| crystal | symmetry | case | functional | remark | result | expt. |
|---|---|---|---|---|---|---|
| LaNdNi<sub>4</sub>Ge<sub>2</sub>Sb<sub>2</sub> | Imma | - | GGA-PBEsol | - | electronic density of states near the Fermi level (within about 0.4 eV) 1.073 states/eV per atom; electron spin polarization in an energy window around E<sub>F</sub> 49.01 %; largest local spin magnetic moment μ<sub>spin</sub> 3.027 Bohr magnetons | - |
| LuSi<sub>2</sub>NbO<sub>8</sub> | I-4 | - | r²SCAN | - | cell length a 4.713 Å; c-axis length 10.58 Å | - |
| cadmium silicon diphosphide chalcopyrite | - | tin at the cadmium position (SnCd), 1/8 substitution | vdW-DF-cx | - | calculated max. energy gap near E<sub>F</sub> 0.353 eV; calculated energy separation between the highest filled and lowest empty states 0.000 eV | undoped CdSiP2 (I-42d): band gap 2.2 eV |
| CsRbInBiI6 | R3 | - | GGA-PBEsol | - | theoretical density 4.612 g/cm³; mean NN distance 3.230 Å; cell length a 8.696 Å; c-axis length 21.50 Å; average distance from Cs to its 6 nearest neighbors 3.947 Å; average distance from Rb to its 6 nearest neighbors 3.770 Å | - |
| yttrium selenide fluoride | P4/nmm | - | HSE | - | electron effective mass 0.37 mₑ | - |
| Pd4CuGaAs | P4/mmm | neutral He interstitial, 28-atom cell | PBEsol+DMFT | - | maximum long-time d-shell magnetic moment in the paramagnetic phase 0.015 Bohr magnetons; largest equal-time local magnetic moment of any d shell 0.736 Bohr magnetons | - |
| Ti<sub>3</sub>MoCo<sub>2</sub>(101) slab | P4/mmm | 8.6 Å thin film | GGA-PBEsol | - | E<sub>surf</sub> 2.8 J m-2 | - |
| ThPbBr6 | P-31c | - | MACE-MPA-0 (machine-learned potential) | - | volume per atom 39 Å³/atom | - |
| Al5BN3As3 | P3m1 | neutral N vacancy (site 1 of 3), 48-atom cell, from the pure elements | GGA-PBEsol | - | energy of formation 3.2 eV | - |
| Cd2HgZn2S5 | Cm | (010) surface, 6.0 Å film | HSE | - | mean NN distance 2.375 Å; separation of the film's two opposite outermost atomic planes 4.419 Å; shortest interatomic distance 2.265 Å | - |
| KAs<sub>2</sub> | C2/m | - | r²SCAN | - | hole effective mass m<sub>h</sub>* harmonically averaged over directions 0.522 mₑ | - |
| CsCu<sub>3</sub>S<sub>2</sub> | P-3m1 | neutral antisite copper on the sulfur sublattice (CuS), 36-atom supercell | r²SCAN+rVV10 | - | total magnetization of the cell 1 Bohr magnetons; largest local spin magnetic moment μ<sub>spin</sub> 0.146 Bohr magnetons | - |
| Mn5ZnGa4 | P4/mmm | - | PET-OMat-S (machine-learned potential) | without LO-TO splitting | highest phonon wavenumber at q = 0 (without LO–TO splitting) 251 1/cm | - |
| trihafnium tetranitride(10-11) slab | R-3m | 14.6 Å thin film | GGA-PBEsol | - | E<sub>surf</sub> 1.2 J m-2 | - |
| Hg3Zn5S5Se3 | P3m1 | neutral Se interstitial, 48-atom cell, from the pure elements | r²SCAN | - | energy of formation 1.1 eV | - |
| In4AlAs2Sb3 | Imm2 | (100) surface, 8.9 Å film | N12-SX | - | calculated band gap 1.3 eV | - |
| ZnIn2S2Se2 | P1 | Cd substituting for Zn, 1 in 5 | HSE | - | calculated max. energy gap near E<sub>F</sub> 2.193 eV; calculated energy separation between the highest filled and lowest empty states 2.193 eV | - |
| Pd<sub>2</sub>Te<sub>3</sub>(10-11) slab | R-3c | 8.6 Å thin film | HSE | - | calculated band gap 0.0 eV | - |
| vacancy-ordered double perovskite cesium hexachlorotellurate | - | neutral antisite tellurium on the chlorine sublattice (TeCl), 36-atom supercell | GGA-PBEsol | - | calculated max. energy gap near E<sub>F</sub> 1.489 eV; calculated energy separation between the highest filled and lowest empty states 0.000 eV | undoped Cs2TeCl6 (Fm-3m): optical gap 2.51 eV (powder, optical absorption edge) |
| SrAl<sub>2</sub>Te<sub>4</sub> | Cccm | neutral tellurium vacancy (VTe) (site 2 of 2), 28-atom supercell | revM06 | - | calculated max. energy gap near E<sub>F</sub> 3.010 eV; calculated energy separation between the highest filled and lowest empty states 3.010 eV | - |
| ScNbRuRh(110) slab | F-43m | 6.7 Å thin film | r²SCAN | - | mean NN distance 2.664 Å; separation of the film's two opposite outermost atomic planes 4.986 Å; shortest interatomic distance 2.581 Å | - |
| Mg<sub>3</sub>La<sub>4</sub> | P2/m | neutral lanthanum vacancy (VLa) (15-fold site), 28-atom supercell | HSE | - | electronic density of states near the Fermi level (within about 0.4 eV) 1.080 states/eV per atom | - |
| Co<sub>3</sub>Cu<sub>4</sub>(100) slab | I4mm | 6.2 Å thin film | r²SCAN | - | workfunction 4.4 eV | - |
| LuAu<sub>3</sub> | - | slab model of the (100) surface, ≈7-Å-thick layer | GGA-PBEsol | - | cell length a 5.053 Å; lattice parameter b 5.954 Å; mean NN distance 2.891 Å; thickness excluding van der Waals radii 4.948 Å | - |
| MnNi<sub>3</sub>Ga<sub>2</sub>(11-20) slab | P-3m1 | 8.1 Å thin film | HSE | - | electronic density of states near the Fermi level (within about 0.2 eV) 0.252 states/eV per atom; electron spin polarization in an energy window around E<sub>F</sub> -2.82 %; largest local spin magnetic moment μ<sub>spin</sub> 4.335 Bohr magnetons | - |
| yttrium scandium oxide (Y3ScO6) | R-3 | Mn substituting for Y, 8.33% Mn | GGA-PBEsol | - | total magnetization of the cell 4 Bohr magnetons; largest local spin magnetic moment μ<sub>spin</sub> 3.329 Bohr magnetons | - |
| Zr<sub>2</sub>Ag<sub>3</sub> | I4/mmm | - | EAM (force field) | doubtful: it relaxed to a cell whose proportions differ from the given one's by over 8% | volume per atom 20 Å³/atom | - |
| InAl<sub>2</sub>P<sub>3</sub> | R3 | neutral phosphorus vacancy (VP) (site 1 of 4), 48-atom supercell | r²SCAN | - | mean outward displacement of first-shell atoms from the defect site -0.078 Å; maximum displacement of a host atom from its unrelaxed position 0.290 Å | - |
| Mn2Bi3 | R-3c | - | GGA-PBEsol | - | volume per atom 24 Å³/atom | - |
| MnPd<sub>6</sub>Bi | P4/mmm | platinum at the palladium position (PtPd) (next to 2 Bi, 2 Mn and 8 Pd), 1/24 substitution | GGA-PBEsol | - | substitution energy 0.0 eV | - |
| Hf<sub>5</sub>Si<sub>3</sub> | P-31m | palladium at the hafnium position (PdHf) (15-fold site), 1/30 substitution | MGGAC | - | electronic density of states near the Fermi level (within about 0.4 eV) 0.458 states/eV per atom | - |
| Ga<sub>8</sub>Te<sub>3</sub>Se<sub>3</sub>S<sub>2</sub> | Cm | neutral gallium vacancy (VGa) (site 5 of 8), 32-atom supercell | rVV10 | - | mean outward displacement of first-shell atoms from the defect site -0.264 Å; maximum displacement of a host atom from its unrelaxed position 1.413 Å | - |